Calculations on LiIn$_2$ (space group P-3m1) with r2SCAN yield a magnetic moment of 0.00 μB per atom. With at 0 K, the Pockels tensor, we obtain for RbAg$_3$Nb$_4$O$_{12}$ (space group C2/m) a largest clamped electro-optic coefficient of 0.00 pm/V, a maximum ratio of clamped n³r to the dielectric constant in the field direction of 0.00 pm/V and a clamped (n³r)_max of 0.0 pm/V. With r2SCAN, we obtain for Cu$_3$Cl$_4$ (space group I-42m) a magnetic moment of 0.14 μB per atom. Calculations on PbSn(OH)$_4$ (space group C2) (gap: HSE06, wavelength: 589, thickness: 500) with r2SCAN+rVV10 with independent particles and HSE06's gap yield an ε$_∞$ (IPA) of 3.84. Calculations on BiInSe$_3$ (space group R3m) with r2SCAN+rVV10 yield a ΔE$_f$ of -0.55 eV/atom. With r2SCAN, we obtain for NaBaBO$_3$ (space group C2/m) an ε$_{inf}$ of 2.98. Calculations on Mg2Rh5ZnB2 (space group P4/mbm, #127) with r2SCAN yield a magnetic moment of 0.00 μB per atom. With isotropic Eliashberg theory in PBEsol, we obtain for SrAu$_4$Cd$_2$ (space group I4/mmm) a T$_c$ (isotropic Migdal–Eliashberg) of 0.0 K. With r2SCAN+rVV10, we obtain for Rb$_2$AuICl$_6$ (space group Cmmm) a magnetic moment of 0.00 μB per atom. With HSE06, we obtain for Li$_2$AgSb (space group Fm-3m) a volume per atom of 17.6 Å^3/atom. As measured, Li2AgSb (F-43m) has a volume of 17.83 Å³/atom (diffraction). With r2SCAN, static, by perturbation theory, we obtain for LiPbF$_3$ (space group R3c) a powder d$_{eff}$ in the static limit of 1.51 pm/V and a static SHG coefficient d for parallel polarizations in the optimal direction of 2.14 pm/V. With r2SCAN+D4, we obtain for Ga$_2$PSCl (space group P3m1) an electron effective mass for density of states calculations of 0.27 m₀, a minimum interband spacing to the next-higher band over near-edge electron states of 1.88 eV, a smallest principal value of the conduction-band effective mass tensor of 0.21 m₀, a m*$_e$ along the heaviest axis of 0.55 m₀, a splitting between the lowest and next conduction bands at the conduction band minimum of 1.97 eV and a hole density-of-states effective mass of 2.14 m₀. With r2SCAN, we obtain for LuSiB3O8 (space group P21/c) a fraction of the full-spectrum IR intensity in the strongest line between 770 and 1250 cm⁻¹ of 10 %, an I$_{IR}$ of the most intense line in the range 770–1250 cm⁻¹ of 1235 km/mol per formula unit and a summed intensity of all IR-active modes within 770–1250 cm⁻¹ per unit volume of 77.92 km/mol per Å³. With r2SCAN, from the optical spectrum, we obtain for NiAs-type PtBi (space group P63/mmc) a ħω_p (Drude) of 7.25 eV. Calculations on LuSBr (space group Pmmn) with r2SCAN+rVV10 yield a ΔE$_f$ of -2.23 eV/atom. Calculations on Rb2KTbF6 (space group R3) with PBEsol (remark: 4f moments left out) yield a magnetic moment of 0.00 μB per atom.